| formula | space group | system | theory | remark | result | experimental value |
|---|---|---|---|---|---|---|
| triclinic Ge16 S48 Si15 Ti1 | P1 | gap: HSE06, wavelength: 589, thickness: 500 | r2SCAN+D4 with independent particles and HSE06's gap, where absorption reaches 1 per μm | - | photon energy at which the absorption coefficient reaches 1 μm⁻¹ 2.61 eV | - |
| monoclinic Ga16 Mg7 Pb1 Se16 Te16 | C2 | - | HSEsol | - | formation energy per atom -0.70 eV/atom | - |
| orthorhombic Li1 O6 P1 W1 | Pna2₁ | - | r²SCAN | - | magnetic moment 0.00 μ_B/atom | - |
| orthorhombic Al6 Cu1 Ru5(123) surface | Immm | - | RPBE | - | E_surf 1.96 J m-2 | - |
| orthorhombic Br4 Rb2 Sr1 | Cmce | - | r2SCAN+U ΔSCF, scaled to measurement | in a strongly distorted host | estimated position of the lowest-energy 4f–5d absorption of trivalent cerium 3.46 eV | - |
| orthorhombic Ga2 Mg1 N4 Si1 | Pmn2₁ | - | r²SCAN | - | formation energy per atom -1.00 eV/atom | - |
| orthorhombic Ge2 La1 Ni1(111) surface | Cmcm | without spin polarization | r²SCAN | - | E_surf 1.16 J m-2 | - |
| DyCrO4 | I41/amd | - | r2SCAN+U | - | formation energy per atom -2.81 eV/atom | - |
| hexagonal Au1 In1 Zr1 | P6̄2m | - | r2SCAN+rVV10 | - | bulk elastic modulus 130 GPa | - |
| rhombohedral Al1 O6 Sc3 | R3̄ | - | r2SCAN+rVV10 | - | magnetic moment 0.00 μ_B/atom | - |
| monoclinic As2 Mo2 O12 Sr1 | P2₁/c | - | HSE | - | calculated energy gap 4.34 eV | - |
| monoclinic O12 Sr4 Ti1 Zr3(101) surface | P2₁ | - | r²SCAN | - | E_surf 1.32 J m-2 | - |
| tetragonal Ga2 Ti1(114) surface | I4₁/amd | - | r²SCAN | - | E_surf 1.42 J m-2 | - |
| triclinic Mn1 Mo3 Nb8 O32 | P1 | - | r²SCAN | - | bulk elastic modulus 132 GPa | - |
| perovskite SrGeO₃ | - | - | evGW0 | - | calculated energy gap 2.83 eV | band gap = 2.7 eV (cubic perovskite) |
| trigonal O1 Pb2 Ti6 | P3̄m1 | - | r²SCAN | - | mean atomic volume 16.6 Å3/atom | - |
| tetragonal Ir4 Si1 Zn3 | I4/mmm | - | r2SCAN, from the Fermi surface | - | mean plasma energy ħω_p 6.59 eV | - |
| cubic ordered GaSb₀.₇₅As₀.₂₅ | P4̄3m | point defect Seᵢ | the study of a defect (r2SCAN+rVV10, against HSE06's band edges) | - | E_f(defect) at EF = (EV + EC)/2 for the most favorable chemical potentials 2.28 eV | - |
| orthorhombic Ga2 Se2 Sr1 Te2 | Cccm | - | HSE | - | calculated energy gap 1.73 eV | - |
| Mg2Ag3Ga3 | Pmmm | - | r²SCAN | - | magnetic moment 0.00 μ_B/atom | - |
| Dy2Cu12Ga5 | R-3m | (10-10) surface | r²SCAN | - | E_vac − EF 4.32 eV | - |
| AgCuInGaTe4 | I-4 | neutral Cu vacancy | r2SCAN+rVV10 | - | change in net spin moment caused by a single vacancy 0.00 μB | - |
| cubic Ac1 Ag1 | Pm3̄m | - | r²SCAN | - | formation energy per atom -0.27 eV/atom | - |
| monoclinic B16 Co1 P16 Si31 | C2 | - | HSE | - | calculated energy gap 0.46 eV | - |